At the HSE06 level, Cs2S3 (space group Cmc21) shows a theoretical band-gap energy of 2.42 eV.
At the r2SCAN+rVV10 level, tetragonal Li₂BaGeSe₄ (space group I4̄2m, no. 121) shows a mass density of 4.41 g/cc, an energy above the convex hull of competing phases of -27 meV per atom and a cohesive energy E_c of 3.88 eV atom⁻¹. When Li2BaGeSe4 (I-42m) is measured, the density is 4.431 g/cm³ (tetragonal, calculated from X-ray cell).
At the r2SCAN+rVV10 level, the (10-14) surface of Y2C electride (space group R-3m) shows a work function Φ of 2.84 eV. When Y2C (R-3m) is measured, the work function is 2.9 eV (polycrystal, photoelectron spectroscopy).
According to PBE, MgCu2-type HfMo₂ has a theoretical band-gap energy of 0.00 eV. Experimentally, HfMo2 (Laves) has a band gap of 0 eV (a metal, no gap).
At the HSE06 level, Ta2Pt3Se8 (space group Pbam) shows a theoretical band-gap energy of 1.18 eV.
At the VASP (PBEsol with hybrid band edges) level, GaP grown in a hydrogen ambient (10^−1 bar, 1000 °C, anion share 0.3) with Zn at a doping level of 10^16.75 cm⁻³ and given a post-growth anneal at 550 °C shows a log10 hole carrier concentration (cm-3) of 16.73, an acceptor energy level of 0.0451 eV, a log₁₀ of the charge carried by compensating defects in e per cm³ of 12.64, a log₁₀ of the solubility C_sol in cm⁻³ of 19.68 and a dopant supersaturation of -1.30 eV.
At the r2SCAN level, tetragonal Pd₈Sb (space group I4/mmm, no. 139) shows a mass density of 11.65 g/cc, an energy above the convex hull of competing phases of 1 meV per atom, a cohesive energy E_c of 4.14 eV atom⁻¹ and a density of states at the Fermi energy of 0.99 per eV per atom.
At the r2SCAN level, NaLuO2 (space group R-3m) shows a mass density of 7.29 g/cc, an energy above the convex hull of competing phases of -141 meV per atom and a cohesive energy E_c of 5.81 eV atom⁻¹.
At the r2SCAN level, monoclinic K₂VO₂(PO₄) (space group Cc, no. 9) shows a V/N of 16.6 Å^3/atom. In the lab, K2VO2(PO4) (P21/c) shows a volume of 16.20 Å³/atom (296 K, diffraction).
According to HSE06, with the vacuum from r2SCAN+rVV10, the (001) face of monoclinic Hg₂Br₂ClF (space group Cm, no. 8) has an ionization energy (HSE06) of 7.80 eV and a HSE06 electron affinity of 4.75 eV.
At the r2SCAN level, hexagonal YbCu₂ (space group P6₃/mmc, no. 194) shows a formation energy from the elements of -0.21 eV atom⁻¹.
According to r2SCAN, tetragonal Ni₂B (space group I4/mcm, no. 140) has a V/N of 8.5 Å^3/atom. As measured, it has a volume of 8.82 Å³/atom (diffraction).
According to vdW-DF3-opt2, trigonal YGaCl (space group P3̄m1, no. 164) has a V/N of 23.9 Å^3/atom.
According to r2SCAN, Li3SbO4 (space group P2/c) has a theoretical min. direct gap of 4.14 eV.
According to rev-vdW-DF2, the (011̄3) face of 2H-PbI₂ has a surface energy σ of 0.18 J/m².
At the r2SCAN, against HSE06's band edges level, interstitial H in NaGe2N3 (space group Cm) shows a donor level of interstitial hydrogen below the conduction-band minimum of 0.49 eV, an energy of the defect's acceptor level (E_VBM = 0) of 3.18 eV and a depth of the deepest CTL from the closest band edge of 0.49 eV.